DFT results

PbSnO3 in Amm2, orthorhombic by DFT-PBE -> minimum optical phonon frequency ω_min at the Γ point (imaginary modes negative) -59.25 cm-1
In2Ga3AuSb6 in P3m1, trigonal by DFT (LDA) -> ΔEf -0.03 eV per atom
Ca2OF2 in Cmmm, orthorhombic, cell parameters taken from Sr2OF2 by DFT-PBEsol (remark: doubtful) -> harmonic average of the effective mass of holes over crystal directions 3.228 m_0
γ-TiH in P42/mmc, tetragonal by DFT-r2SCAN -> density of states N(E) averaged over approximately EF ± 0.2 eV 0.481 states/eV per atom, mean carrier speed at the Fermi energy 2.779 10⁵ m/s
Cd3ZnS4 in P3m1, trigonal by DFT-PBE -> minimum optical phonon frequency ω_min at the Γ point (imaginary modes negative) 36.56 cm-1
Ba2ZrTiO6 in Fm-3m, cubic by DFT-PBEsol -> effective mass of electrons 0.59 m_0
SnSiO4 in Cmmm, orthorhombic, +2% (001) biaxial strain by DFT-PBEsol (remark: without LO-TO splitting) -> maximum zone-center phonon frequency (no LO-TO splitting) 787 cm-1
δ′-NbN in P63/mmc by DFT-r2SCAN -> density of states N(E) averaged over approximately EF ± 0.2 eV 0.174 states/eV per atom, Voigt–Reuss–Hill shear modulus 213.4 GPa, modulus of elasticity (Hill average) 527.8 GPa, stiffness matrix element C11 618.2 GPa, stiffness matrix element C12 222.7 GPa, stiffness matrix element C13 162.9 GPa; vs experiment: NbN (hexagonal epsilon-NbN, P63/mmc): shear modulus = 200.5 GPa (ceramic, 300 K, ultrasonic interferometry); NbN (ε, hexagonal, P63/mmc): Young's modulus = 480 GPa
NdS in Fm-3m, -1.2% uniaxial strain along [001] by DFT-HSE06 -> net magnetic moment μ 1.55 μB/atom
Lu2Bi2AsCl in P3m1, trigonal, cell parameters taken from Y2Bi2AsCl by r2SCAN+D3(BJ) -> density of states N(E) averaged over approximately EF ± 0.4 eV 0.604 states/eV per atom
delafossite AgCrO2 in R-3m by DFT-PBE (remark: not the ground state) -> highest spin magnetic moment among all atomic sites 2.416 μ_B
PdCo3 in Pmmm, orthorhombic by DFT-PBEsol -> density of states N(E) averaged over approximately EF ± 0.2 eV 1.023 states/eV per atom, mean carrier speed at the Fermi energy 2.951 10⁵ m/s, electron spin polarization in an energy window around EF -72.18 %, highest spin magnetic moment among all atomic sites 1.758 μ_B
GeSc2Te4, sheet by DFT-PBE -> calculated lowest direct band-gap energy E_dir 1.124 eV
ZrHfO4 in P-4m2, tetragonal, +1% (001) biaxial strain by RPBE -> ΔE vs. the undeformed cell 3.402 meV/atom, average of the two in-plane principal stresses (tension taken as positive) 4.975 GPa
Li2Co3NbO8 in P63mc by DFT-PBE -> harmonic average of the effective mass of holes over crystal directions 3.810 m_0
Pt2CuAl5 in Pm, monoclinic, -1.5% (010) biaxial strain by DFT-PBEsol -> average volume per atom 14.6 Å^3/atom
WZ InAs, +1% biaxial strain in (0001), no Poisson relaxation by GFN1-xTB (tight binding) -> minimum optical phonon frequency ω_min at the Γ point (imaginary modes negative) 20.29 cm-1
Sn2ZnO3 in Cmm2, at 9 GPa by PBE+D3(BJ) -> average volume per atom 14.1 Å^3/atom
NaIn in Fd-3m by PET-OMat-S (machine-learned potential) (remark: without LO-TO splitting) -> maximum zone-center phonon frequency (no LO-TO splitting) 161 cm-1
CaZn3O4 in Pm by MACE-MPA-0 (machine-learned potential) -> ΔEf -1.89 eV per atom
Ba2CaTeO6 in Fm-3m, at 3 GPa by PBE0@PBE -> calculated lowest direct band-gap energy E_dir 6.066 eV
TiCoCuNi in P4mm, tetragonal, cell parameters taken from TiCoCuAl by DFT-PBEsol -> density of states N(E) averaged over approximately EF ± 0.2 eV 1.240 states/eV per atom, electron spin polarization in an energy window around EF -33.05 %, highest spin magnetic moment among all atomic sites 1.001 μ_B, orientationally averaged unscreened plasma frequency 3.879 eV, basal-plane Drude plasma energy ħω_p 4.024 eV, intraband plasma frequency ωp (E ∥ c) 3.572 eV
GaAlB2N4 in P3m1, trigonal by SevenNet-0 (machine-learned potential) (remark: without LO-TO splitting) -> maximum zone-center phonon frequency (no LO-TO splitting) 1105 cm-1
Ga4Se3S in P3m1, trigonal by PBE+D3(BJ) -> average volume per atom 24.0 Å^3/atom